Simulation summary

crystal & space group & case & theory & remark & result & experiment \\
\hline
ordered InTe$_{0.5}$Se$_{0.5}$ & R3m & free-standing 2D crystal, layer count 1 & PBE+D3 & - & computed smallest valence-to-conduction band gap at the same k-point 1.165 eV & - \\
ordered Mg$_{0.6}$Zn$_{0.4}$O & I4/mmm & (110) face, film 4.2 angstroms in thickness & MACE-MPA-0 (machine-learned potential) & - & surface formation energy 0.70 J/m2 & - \\
CaRb$_{2}$H$_{4}$ & I4/mmm & (001) face, film 21.9 angstroms in thickness & HSE06@PBE & - & computed band gap 4.16 eV & - \\
Al$_{2}$GaScN$_{4}$ & Pm & neutral H interstitial, biaxially strained by +3% in the (010) plane ({11-20} in parent hexagonal indices), supercell of 32 atoms & GGA-PBE & - & net magnetic moment of the simulation cell (spin only) 0.926 Bohr magnetons; highest spin moment of any atom 0.282 Bohr magnetons & - \\
C49-TiSi$_{2}$ & - & (001) face, film 9.0 angstroms in thickness & rVV10 & - & work function φ 4.64 eV & TiSi2 (Fddd): work function = 3.95 eV \\
GaIn$_{2}$As$_{3}$ & I$\bar{4}$m2 & (100) face, film 8.4 angstroms in thickness & HSE03 & - & EA 3.76 eV & - \\
ordered W$_{0.5}$Mo$_{0.5}$Te$_{2}$ & C2/m & free-standing 2D crystal, layer count 1 & PBE0@PBE & - & EA 3.00 eV & - \\
Cu2O & Pn-3m & (111) surface, 7.3 Å film & HSE03 & - & E$_{vac}$ − E$_{VBM}$ 5.62 eV & ionisation energy = 5.78 eV ((111) face, 90 K, 6 eV laser photoemission) \\
InAlPAs & Pm & (010) surface, 18.4 Å film & GGA-PBEsol & - & mean nearest-neighbour distance 2.437 Å; z$_{max}$ − z$_{min}$ of the slab's atomic positions 16.88 Å; smallest interatomic separation 2.338 Å & - \\
GaSbSeTe$_{2}$ & Imm2 & - & GGA-PBE & doubtful: it includes the strain energy of another functional's geometry & E$_{f}$ -0.09 eV atom⁻¹ & - \\
Ga3AlN4 & P3m1 & (11-20) surface, 6.3 Å film & LDA & - & E$_{vac}$ − E$_{VBM}$ 6.21 eV & - \\
CuSe2 & Pnnm & neutral H interstitial, 24-atom cell, Se-rich & GGA-PBE & doubtful: it includes the strain energy of another functional's geometry & E$_{form}$ 0.81 eV & - \\
ordered PbS$_{0.5}$Se$_{0.5}$ & R$\bar{3}$m & (11$\bar{2}$0) face, film 6.4 angstroms in thickness & GGA-PBEsol & - & surface formation energy 0.67 J/m2 & - \\
MoTaSe$_{4}$ & P$\bar{6}$m2 & I dopant on a Se site (next to 3 Mo), 1 of 16 replaced & rev-vdW-DF2 & doubtful: it includes the strain energy of another functional's geometry & substitution energy 0.91 eV & - \\
Al4P3As & Pm & neutral P vacancy (site 1 of 3), 32-atom cell & r²SCAN & - & net magnetic moment of the simulation cell (spin only) 1 Bohr magnetons; highest spin moment of any atom 0.094 Bohr magnetons & - \\
SnGe$_{2}$SeTe$_{2}$ & P3m1 & - & GGA-PBE & - & average volume per atom 28.4 Å³/atom & - \\
WO$_{3}$ & P$\bar{4}$2$_{1}$m & - & GGA-PBEsol & - & computed maximum bandgap in the neighbourhood of the Fermi energy 1.173 eV; computed energy of the lowest unoccupied state relative to the highest occupied state 1.173 eV & WO3 (γ, monoclinic I): band gap = 2.6 eV (298 K) \\
Al2SeS & P-6m2 & neutral Al-on-S antisite, 72-atom cell, from the pure elements & PBE+D3(BJ) & - & E$_{form}$ 4.68 eV & - \\
α-SnO & - & - & rev-vdW-DF2 & - & density of states N(E) averaged over approximately E$_{F}$ ± 0.4 eV 0.036 states/eV per atom & - \\
NbTiO$_{4}$ & Cmmm & (100) face, film 6.7 angstroms in thickness & GGA-PBE & - & mean nearest-neighbour distance 1.911 Å; z$_{max}$ − z$_{min}$ of the slab's atomic positions 6.259 Å; smallest interatomic separation 1.820 Å & - \\
CoNi4Al5 & P4/m & - & MACE-MPA-0 (machine-learned potential) & without LO-TO splitting & top zone-centre optical mode 344 cm^-1 & - \\
Al$_{2}$CaGe$_{2}$ & P$\bar{3}$m1 & (10$\bar{1}$1) face, film 9.7 angstroms in thickness & GGA-PBE & - & surface formation energy 0.87 J/m2 & - \\
ordered In$_{0.5}$Ga$_{0.5}$N & Pmn2$_{1}$ & - & GFN1-xTB (tight binding) & - & Hill shear modulus 38.08 GPa; Hill Young's modulus E$_{H}$ 99.64 GPa & - \\
Si$_{3}$GeAs$_{4}$O$_{2}$ & P1 & - & PBE+D3 & - & directionally averaged hole effective mass (harmonic mean) 0.492 m_e; enthalpy of mixing ΔH$_{mix}$ from the Cmc21 end members Si$_{2}$As$_{2}$O and Ge$_{2}$As$_{2}$O -3.333 meV/atom & - \\
Al$_{3}$Ga$_{5}$N$_{3}$Sb$_{4}$As & P3m1 & - & LDA & - & E$_{f}$ -0.05 eV atom⁻¹ & - \\
Nb$_{2}$Se$_{3}$ & P2$_{1}$/m & (010) face, film 6.9 angstroms in thickness & r2SCAN+D3(BJ)-ATM & - & work function φ 4.91 eV & - \\
monoclinic InSe & C2/m & free-standing 2D crystal, N = 2 layers & PBE+D3(BJ) & - & mean nearest-neighbour distance 2.676 Å; thickness between the outermost atoms 7.950 Å; average layer-to-layer distance 4.644 Å & - \\
WSi$_{2}$ & - & thin film exposing the (001) face, ~12 Å thick, outermost Si replaced by Ge & GGA-PBE & - & mean nearest-neighbour distance 2.617 Å; thickness between the outermost atoms 10.76 Å; d$_{NN}$ between a substituted site and the rest of the film 2.722 Å & - \\
Sn$_{2}$Si$_{3}$CGe$_{4}$ & Imm2 & - & r²SCAN & - & density of states N(E) averaged over approximately E$_{F}$ ± 0.2 eV 0.098 states/eV per atom & - \\
NiTi$_{3}$Si$_{4}$ & Pm & - & LDA & doubtful: the average over energy may be far from the value at the Fermi level itself, and can even change the other way & density of states N(E) averaged over approximately E$_{F}$ ± 0.4 eV 0.528 states/eV per atom & - \\
O3-MoLiO$_{2}$ & - & - & LDA & doubtful: it includes the strain energy of another functional's geometry & E$_{f}$ -2.26 eV atom⁻¹ & - \\
HfZrO4 & Pmmn & (010) surface, 5.4 Å film & RPBE & - & E$_{vac}$ − E$_{VBM}$ 4.73 eV & - \\